YPSe<sub>3</sub> (space group P2<sub>1</sub>/c) / r2SCAN+rVV10 / formation energy -1.1 eV/atom
GeV2S5 (space group C2) / r2SCAN+rVV10 / formation energy -0.9 eV/atom
Ag<sub>2</sub>IrGa (space group P4mm) / DFT (r2SCAN) / formation energy -0.2 eV/atom
In<sub>2</sub>Al (space group P-3) / DFT (r2SCAN) / formation energy 0.0 eV/atom
Pt<sub>3</sub>P<sub>4</sub> (space group P1) / r2SCAN+rVV10 / formation energy -0.6 eV/atom
AgFeSeO<sub>4</sub> (space group Imma) / r2SCAN+U+rVV10 / formation energy -0.8 eV/atom
CuMgNiCoSe<sub>4</sub> (space group P2<sub>1</sub>/m) / r2SCAN+rVV10 / formation energy -0.4 eV/atom
Ti<sub>4</sub>CrMnInAl (space group P4/mmm) / DFT (r2SCAN) / formation energy -0.2 eV/atom
Cu<sub>3</sub>In<sub>2</sub>Ga<sub>3</sub>P<sub>2</sub>S<sub>6</sub> (space group I-42m) / r2SCAN+rVV10 / formation energy -0.6 eV/atom
BaSrZrO<sub>4</sub> (space group C2/m) / DFT (r2SCAN) / formation energy -3.4 eV/atom
Mn<sub>2</sub>Co<sub>4</sub>Ga (space group Immm) / DFT (r2SCAN) / formation energy -0.2 eV/atom
Ga<sub>2</sub>TaTe<sub>5</sub> (space group P-1) / r2SCAN+rVV10 / formation energy -0.4 eV/atom
MnTi<sub>2</sub>Se<sub>6</sub> (space group P-31m) / r2SCAN+rVV10 / formation energy -1.1 eV/atom
SiO<sub>2</sub> (silica) (space group Cmcm), spin polarisation off / r2SCAN+rVV10 / formation energy -3.0 eV/atom; vs measured: SiO2 (P3221): formation enthalpy = -910.6 kJ/mol (298.15 K, CODATA key value)
MgZn<sub>2</sub>GaN<sub>3</sub> (space group Cm) / DFT (r2SCAN) / formation energy -0.4 eV/atom
TlFeO(CO3) (space group Pbcm) / r2SCAN+U / formation energy -1.4 eV/atom
Ge<sub>2</sub>MoN<sub>4</sub> (space group P2<sub>1</sub>/m) / DFT (r2SCAN) / formation energy -0.1 eV/atom
Ba<sub>2</sub>CuO<sub>2</sub>(BO<sub>3</sub>) (space group C2/m) / DFT (r2SCAN) / formation energy -2.3 eV/atom
MgSnO (space group C2/m) / r2SCAN+rVV10 / formation energy -1.9 eV/atom
Pt2GaB2 (space group P21) / DFT (r2SCAN) / formation energy -0.3 eV/atom
Cu<sub>3</sub>AlO<sub>6</sub> (space group Pmma) / DFT (r2SCAN) / formation energy -1.2 eV/atom
Mg<sub>3</sub>Hf<sub>2</sub>Ta<sub>2</sub>O<sub>2</sub>N<sub>6</sub>H<sub>2</sub> (space group R-3m) / DFT-PBEsol / formation energy -1.6 eV/atom
galena (PbS) (space group Fm-3m) / r2SCAN+rVV10 / formation energy -0.7 eV/atom; vs measured: formation enthalpy = -100 kJ/mol, or -0.518 eV/atom (298 K)
Ir<sub>4</sub>B (space group Pm) / DFT (r2SCAN) / formation energy 0.1 eV/atom